Simulation summary

1. monoclinic BiSrO₃: r²SCAN, at 300 K with vibrations equilibrium volume at room temperature (r2SCAN + phonons) 15.68 Å³ per atom; vs expt.: volume = 15.38 Å³/atom (diffraction)
2. LiCs₂Br₃ (Cmcm, orthorhombic): r²SCAN+rVV10 magnetization M 0.0 Bohr magnetons per atom
3. RbHCl₂ (I4/mcm, tetragonal): r2SCAN bulk modulus 15 GPa
4. double perovskite ScCa₂SbO₆: the RPA on the bulk modulus (on r²SCAN's orbitals) B_RPA 166 GPa
5. OsNa₂O₄ (P-62m, hexagonal): r²SCAN+rVV10 formation energy per atom -1.5 eV/atom
6. spinel CdAl2O4 (Fd-3m): G0W0 with the Bethe-Salpeter equation (from r²SCAN) calculated optical gap E_opt from G_0W_0 plus the Bethe-Salpeter equation 5.11 eV, lowest direct exciton energy (G0W0+BSE) 5.11 eV, calculated excitonic binding energy entering the optical bandgap 0.33 eV
7. CuAlCr4S8 (F-43m): r2SCAN bulk modulus 98 GPa
8. ZrVMo (Imma), (001) surface: r2SCAN E_vac − EF 3.6 eV
9. CoAsS (Pmn2₁, orthorhombic): r2SCAN density 6.25 g/cm^3, E_hull (compound itself excluded from the hull) -65 meV per atom, cohesive energy Ec 4.00 eV/atom; vs expt.: CoAsS (cobaltite, Pca21): density = 6.335 g/cm³ (calculated from X-ray cell)
10. C₆ON₂S₄F (Cmc2₁, orthorhombic): r²SCAN+rVV10 (remark: the magnetic order is undecided) site magnetic moment (max.) 0.08 μB, μ_0M_s 0.04 T, absolute spin polarisation at the Fermi level 27 %
11. AlFe₈ (I4/mmm, tetragonal), (101)-oriented surface: r2SCAN surface energy γ 2.3 J m-2
12. OsCa₂H₆ (Fm-3m, cubic): r2SCAN shear elastic modulus 45 GPa, modulus of elasticity 109 GPa